Computed values

Re3Mn3In2C2 (rhenium manganese indium carbide) (P-4m2) / DFT-r2SCAN (remark: not the ground state; doubtful) / energy difference ΔE with respect to the P4mm ordered configuration: -11.40 meV/atom
NbVN2 (niobium vanadium nitride) (P3m1) / DFT-PBE / cell volume per atom: 12 Å^3/atom
Co7GeSi (P3m1) / DFT-PBE / a: 3.970 Å / c-axis lattice parameter: 7.342 Å / mass density: 8.503 g/cc / ⟨dNN⟩: 2.370 Å / minimum first-shell distance around Co: 2.313 Å / distance from cobalt to the furthest atom in its first coordination sphere: 2.989 Å
intermetallic SrAgBi (P63/mmc) / PET-OMAD-S (machine-learned potential) / formation energy per atom: -0.6 eV/atom
zincblende SiGe / DFT-r2SCAN / cell volume per atom: 21 Å^3/atom
vacancy-ordered double perovskite Cs2WCl6 / DFT-PBE / cell volume per atom: 33 Å^3/atom; vs expt.: volume 29.87 Å³/atom (293 K, diffraction)
VMn3O8 (Pmmm) / DFT-PBEsol / magnetic moment per atom: 0.3 μB per atom
ScB3Sb4 (Imm2), at 3 GPa / rVV10 / cell volume per atom: 21 Å^3/atom
MgZnO2 (P-4m2), -1.2% biaxial strain in the (001) plane / GLLB-SC / hole eff. mass (directional harmonic avg.): 1.043 m_e
Cd3ZnSe4 (Pm), +1.6% uniaxial strain along [100] / HSE06@PBE / computed minimum vertical band gap: 1.431 eV
TaWN2 (tantalum tungsten nitride) (P3m1), +1.5% isotropic strain within the (0001) plane / DFT-PBE / DOS near EF (about ±0.2 eV): 0.720 states/eV per atom / average Fermi velocity: 2.886 10⁵ m/s / strain energy Es: 4.486 meV/atom / average of the two in-plane principal stresses (tension taken as positive): 3.828 GPa
BaSrNb2O6 (barium strontium niobium oxide) (P4/mmm) / LAK (remark: doubtful) / DOS near EF (about ±0.2 eV): 0.258 states/eV per atom